DFT results

- pyrophanite (MnTiO3): B3LYP lattice constant a 5.157 Å, lattice constant c 14.444 Å [measured: a = 5.126 Å (ilmenite)]
- LiN3 [No. 12]: revPBE+D3 lattice constant a 5.569 Å, lattice constant b 3.294 Å, lattice constant c 4.980 Å, cell angle β 106.85 degrees [measured: a = 5.627, b = 3.319, c = 4.979 Å (on the paper's own axes)]
- La3Ni [No. 62]: r2SCAN+D3 lattice constant a 6.999 Å, lattice constant b 10.099 Å, lattice constant c 6.637 Å
- MgGa2S4 [No. 15]: r2SCAN0 lattice constant a 12.806 Å, lattice constant b 22.555 Å, lattice constant c 6.387 Å, cell angle β 108.49 degrees
- orthorhombic PbCl2: vdW-DF2 lattice constant a 7.883 Å, lattice constant b 4.687 Å, lattice constant c 9.420 Å [measured: a = 7.605 Å (compiled crystal data, on the paper's own axes)]
- ScOs2 [P63/mmc]: r2SCAN lattice constant a 5.191 Å, lattice constant c 8.504 Å [measured: a = 5.179, c = 8.484 Å (hexagonal Laves C14, MgZn2-type, 300 K, powder XRD)]
- Ba2B6O9(OH)4 [No. 4]: HSE06+D3 lattice constant a 6.781 Å, lattice constant b 8.660 Å, lattice constant c 8.402 Å, cell angle β 100.73 degrees
- KVO3 [Pbcm]: PBE+D3 lattice constant a 5.218 Å, lattice constant b 10.656 Å, lattice constant c 5.683 Å [measured: a = 5.176, b = 10.794, c = 5.68 Å (diffraction, on the paper's own axes)]